With MACE-MPA-0 (machine-learned potential), we obtain for SrOs2O6 [P-31m] an elastic constant C44 of 25.84 GPa, a highest zone-centre vibration of the computed cell of 571.6 cm⁻¹, a Poisson's ratio (Hill average) of 0.323, a longitudinal speed of sound in a polycrystal of 4.236 km/s, a transverse speed of sound in a polycrystal of 2.166 km/s and an elastic Debye temperature of 295.1 K.
With PBEsol, we obtain for scandium oxybromide [P4/nmm] a static permittivity of 26.2.
Calculations on Ba4MgSe5 [R-3m] with r2SCAN+D3(BJ) yield a mean electronic relative permittivity of 5.144, a long-wavelength refractive index (mean over directions) of 2.268 and a birefringence (extraordinary less ordinary index) of 0.004.
Calculations on BeHg3S4 [I-42m] (-0.5% biaxial strain in the (001) plane) with HSE06 yield a lattice constant a of 5.622 Å, a lattice constant c of 11.26 Å, a density of 6.895 g/cm³, a mean distance to the nearest neighbour of 2.287 Å, a shortest distance from Hg to its first shell of neighbours of 2.549 Å and a longest distance from Hg to its first shell of neighbours of 2.571 Å.
Calculations on MoAu8 [I4/mmm] with PET-OMat-S (machine-learned potential) yield a bulk modulus of 135 GPa.
With HSEsol+SOC, we obtain for ordered CuGe2Sb2.5As0.5 [Cm] a density of states within about 0.4 eV of the Fermi level of 0.075 states/eV per atom.
Calculations on PbSnS2 [R-3m] ((0001)-plane biaxial strain: +0.5%) with r2SCAN (remark: without LO-TO splitting) yield a top optical phonon of 228 cm⁻¹.
Calculations on Ga4Ge2TeSe [I-4] with MS-PBEl (remark: doubtful: the gap is so narrow that the bands may be inverted) yield a mean electron mass of 0.02 electron masses.
Calculations on LaAlCO [R-3m] with PBEsol yield a hole mass (harmonic mean over directions) of 0.756 m_e, a shear modulus (Hill average) of 77.21 GPa, a Young's modulus (Hill average) of 195.3 GPa, an elastic constant C11 of 226.4 GPa and an elastic constant C12 of 82.55 GPa.
With HSE06, we obtain for CaMoAsO6 [P312] a volume of 12.4 Å³ per atom.
With r2SCAN, we obtain for Ag3CuCl4 [I-42m] a calculated smallest direct gap of 0.752 eV.
With evGW@r2SCAN, we obtain for ZnS [P6222] a calculated band gap of 3.01 eV. Measurements on ZnS (F-43m) find a band gap of 3.7 eV (295 K, optical transmission).
Calculations on cubic titanium carbide with MEAM (force field) yield a volume of 10.8 Å³ per atom. Measurements on it find a volume of 10.13 Å³/atom (diffraction).
Calculations on Cd3Pt6CoNi2 [C2/m] with PBEsol yield a density of 15.75 g/cm³, a mean distance to the nearest neighbour of 2.719 Å, a lattice constant a of 7.907 Å, a lattice constant b of 7.581 Å, a lattice constant c of 6.234 Å and a β of the conventional cell of 108.1 °.
With MACE-MPA-0 (machine-learned potential), we obtain for NiAs-type niobium monosulfide (+2% strain along [1-100], no Poisson relaxation) a lowest optical phonon at the zone centre (negative if imaginary) of 112.7 cm⁻¹.
With PBEsol, we obtain for CuIn2 [I4/mcm] (cell parameters taken from AuIn2) (remark: without LO-TO splitting) a top optical phonon of 121 cm⁻¹.
With PBEsol, we obtain for Na2SiSeO6 [R3] ((11-20)-plane biaxial strain: +0.75%) (remark: without LO-TO splitting) a top optical phonon of 750 cm⁻¹.
Calculations on TaSi3Ge4 [R3m] with r2SCAN yield an energy of formation of 0.32 eV per atom.
Calculations on FrLuS2 [P63/mmc] with LAK (remark: doubtful: it includes the strain energy of another functional's geometry) yield an energy of formation of -2.05 eV per atom.
With HSE06, we obtain for LaCo2SiAs [I4mm] (remark: doubtful: the cell isn't fully relaxed) a volume of 16.6 Å³ per atom.
With PBEsol, we obtain for B1 barium selenide a volume of 35.1 Å³ per atom. In the lab, it shows a volume of 35.94 Å³/atom (diffraction).
Calculations on C15 NbCo2 with r2SCAN-L yield a density of states within about 0.2 eV of the Fermi level of 1.595 states/eV per atom.
Calculations on carbon dioxide [C2] ((001)-plane biaxial strain: -2%) with PBEsol yield an energy relative to the unstrained cell of 6.754 meV/atom and a mean in-plane stress, positive in tension of -5.998 GPa.
With r2SCAN, we obtain for MgGeAsP [I212121] a density of 3.620 g/cm³, a mean distance to the nearest neighbour of 2.416 Å, a lattice constant a of 5.811 Å, a lattice constant b of 5.892 Å, a lattice constant c of 10.87 Å and a mean distance from P to its 4 nearest neighbours of 2.448 Å.
With PET-MAD-S 1.6 (machine-learned potential), we obtain for Cu3VS2Te2 [Cmm2] a lowest optical phonon at the zone centre (negative if imaginary) of 67.48 cm⁻¹, a mean lattice thermal conductivity at 300 K of 7.807 W/(m K) and a mean lattice thermal conductivity at 300 K with a single isotope of each element of 7.997 W/(m K).
With SOGGA, we obtain for SnGe [Pmma] a volume of 28.2 Å³ per atom.
With HISS, we obtain for NbNi [P4/mmm] (on the lattice of VNi) a net moment of 0.21 μB per atom.
With SevenNet-l3i5 (machine-learned potential), we obtain for MgLaSn [I4/mmm] an elastic constant C44 of 11.43 GPa, a Poisson's ratio (Hill average) of 0.339, a longitudinal speed of sound in a polycrystal of 3.693 km/s, a transverse speed of sound in a polycrystal of 1.825 km/s and an elastic Debye temperature of 198.6 K.
With r2SCAN, we obtain for Ba2CaGeTe4 [P2/m] (cell parameters taken from Ba2CaSnTe4) (remark: without LO-TO splitting) a top optical phonon of 169 cm⁻¹.
With PET-OMAD-S (machine-learned potential), we obtain for lead diselenide [I4/mcm] (+1.5% strain along [100], no Poisson relaxation) (remark: without LO-TO splitting) a top optical phonon of 248 cm⁻¹.
Calculations on ScZrV2Bi2 [I4mm] with HSE06 (remark: without LO-TO splitting) yield a top optical phonon of 274 cm⁻¹.
Calculations on Sr2NiAuP2 [P-6m2] with MGGAC yield a density of states within about 0.2 eV of the Fermi level of 0.275 states/eV per atom.